DFT results

CdHgI4 in P-4m2 / HSEsol / calculated electronic band gap 2.31 eV
24R-carborundum, +3% (0001) biaxial strain, out-of-plane dimension fixed / DFT (PBEsol) / hole effective mass (harmonic mean over directions) 0.509 m0 / strain-induced change in total energy 32.76 meV/atom / average in-plane stress (tensile positive) 15.90 GPa [observed: unstrained SiC (phase not stated): hole mass = 1 m_e (mean value)]
InGaSe3 in P63/mmc, hexagonal / DFT (r2SCAN) / density 5.618 g/cm3 / mean nearest-neighbour distance 2.597 Å / length of lattice vector a 4.187 Å / unit cell dimension c 16.41 Å / Se-site bond distance averaged over the first neighbor shell 2.677 Å
LiYCu4 in F-43m, cubic, -0.75% uniaxial strain parallel to [110] / MACE-MPA-0 (machine-learned potential) / strain-induced change in total energy 0.235 meV/atom / uniaxial stress σ (positive in tension) -0.656 GPa
LuAu2B2C in I4/mmm, tetragonal / DFT (PBEsol) / density 12.51 g/cm3 / mean nearest-neighbour distance 1.945 Å / length of lattice vector a 3.771 Å / unit cell dimension c 11.25 Å / average distance from the Au site to its 4 nearest neighbors 2.326 Å
CoZrP2 in P4/nmm, tetragonal / DFT (LDA) / electronic DOS in a window of about ±0.2 eV centered on the Fermi energy 0.643 states/eV per atom
cubic disilver oxide, +0.8% equibiaxial strain in (001) / MACE-MPA-0+D3(BJ) (machine-learned potential) (remark: without LO-TO splitting) / ω_max(Γ) 520 cm⁻¹ [observed: unstrained Ag2O (Pn-3m): highest zone-centre phonon = 540 cm⁻¹ (powder, 300 K, far-infrared absorption)]
HfZr3Ru2N6 in P-3m1, trigonal / DFT (PBEsol) / electronic DOS in a window of about ±0.4 eV centered on the Fermi energy 0.480 states/eV per atom
diamond cubic elemental silicon in Fd-3m, cubic / SCC-DFTB (tight binding) / ν (Hill average) 0.238 / Vickers hardness predicted by an empirical model 9.355 GPa / aggregate compressional wave velocity VP 8.869 km s⁻¹ / vt (polycrystal) 5.198 km s⁻¹ / elastic-constant Debye temperature TD 628.6 K [observed: Poisson's ratio = 0.22 (polycrystal, polysilicon), Vickers hardness = 12 GPa, longitudinal speed of sound = 9.04 km/s, transverse speed of sound = 5.32 km/s (298 K, quasi-isotropic), Debye temperature = 647 K]
Li2Zn3Te4 in P-43m, cubic, +1.6% (111) biaxial strain, out-of-plane dimension fixed / PET-MAD-S 1.6 (machine-learned potential) / strain-induced change in total energy 3.416 meV/atom / average in-plane stress (tensile positive) 1.236 GPa
Y2Sc2Al3N7 in R-3m, +2.4% biaxial strain in the (0001) plane / PET-OMat-S (machine-learned potential) / strain-induced change in total energy 16.90 meV/atom / average in-plane stress (tensile positive) 9.870 GPa
Pb4SeTe3 in R-3m, rhombohedral / DFT (PBE) / length of lattice vector a 4.580 Å / unit cell dimension c 44.89 Å / density 7.883 g/cm3 / mean nearest-neighbour distance 3.222 Å
Al4NP2Sb in P-4m2, tetragonal / DFT (r2SCAN) / atomic volume 19.1 A^3/atom
MnZr2MoB8 in Pmmm, orthorhombic / DFT (PBEsol) / atomic volume 9.1 A^3/atom
WMo3S7Te in P3m1 / HSE06@PBE / calculated min. direct gap 1.700 eV
ScInN2 in P-6m2, hexagonal, +3.6% uniaxial strain parallel to [0001] / DFT (PBEsol) (remark: without LO-TO splitting) / ω_max(Γ) 557 cm⁻¹
HgZn3S4 in P-4m2, tetragonal / PBE+D3(BJ) / atomic volume 21.3 A^3/atom
MgMnOS in Cm, +3.6% uniaxial strain along [100], other dimensions held / CHGNet 0.3.0 (machine-learned potential) / strain-induced change in total energy 5.332 meV/atom / uniaxial stress σ (positive in tension) 3.092 GPa
CaAl2HfO6 in R32 / DFT (PBEsol) / calculated min. direct gap 3.846 eV
PbRuO3 in Pm-3m, on the lattice of BaRuO3 / hybrid DFT (HSE06) (remark: doubtful) / net magnetization 0.40 Bohr magnetons per atom
Cd5SeTe4 in I4/mmm, tetragonal, at a pressure of 3 GPa / DFT (r2SCAN) / electronic DOS in a window of about ±0.2 eV centered on the Fermi energy 0.344 states/eV per atom
B2 CuTi / DFT (r2SCAN) / electronic DOS in a window of about ±0.2 eV centered on the Fermi energy 0.539 states/eV per atom / average electron speed at the Fermi level 4.021 10⁵ m/s / electron spin polarization in an energy window around EF -12.00 % / largest single-site spin moment (m_max) 0.696 μB
Cu15Al4 in P4/mmm / DFT (r2SCAN) / calculated electronic band gap 0.00 eV
CuAu-ordered Ga2PAs, -3% equibiaxial strain in (001) / PBE+SOC / strain-induced change in total energy 16.16 meV/atom / average in-plane stress (tensile positive) -3.970 GPa
vacancy-ordered double perovskite cesium hexachloroplatinate(IV) / PET-MAD-S 1.6 (machine-learned potential) / atomic volume 30.7 A^3/atom [observed: volume = 29.35 Å³/atom (diffraction)]
SnGeO4 in Cmmm, at 5 GPa / rigid-ion Morse (force field) / lowest q = 0 optical phonon frequency ν_opt (minus sign if imaginary) 177.4 cm⁻¹
NbPt2Te6 in C2/m, monoclinic / SCAN (remark: doubtful: it includes the strain energy of another functional's geometry) / ΔHf -0.39 eV atom⁻¹
silicon(IV) oxide in Cc, monoclinic, [100]–[010] shear strain: +2.4% / HSE06@PBE / calculated electronic band gap 7.43 eV [observed: unstrained SiO2 (quartz, P3121): band gap = 9.0 eV (approximate)]
GdNi4Ga4Al4 in I4/mmm, tetragonal / PBE+U / largest single-site spin moment (m_max) 6.920 μB
Sr2CdFeO4 in I4/mmm, tetragonal, -1.6% equibiaxial strain in (100) / DFT (PBEsol) / atomic volume 13.8 A^3/atom
cubic CsPbBr3 in Pm-3m, -1.6% uniaxial strain along [111] / DFT (r2SCAN) / atomic volume 41.9 A^3/atom [observed: unstrained CsPbBr3 (Pm-3m): volume = 40.45 Å³/atom (diffraction)]
tetragonal BaTiO3 in P4mm, +1.6% uniaxial strain along [001] / DFT (r2SCAN) / calculated min. direct gap 2.930 eV [observed: unstrained BaTiO3 (tetragonal, P4mm): smallest direct gap = 3.13 eV (single crystal, 298 K, from k^2 extrapolation, optical absorption edge)]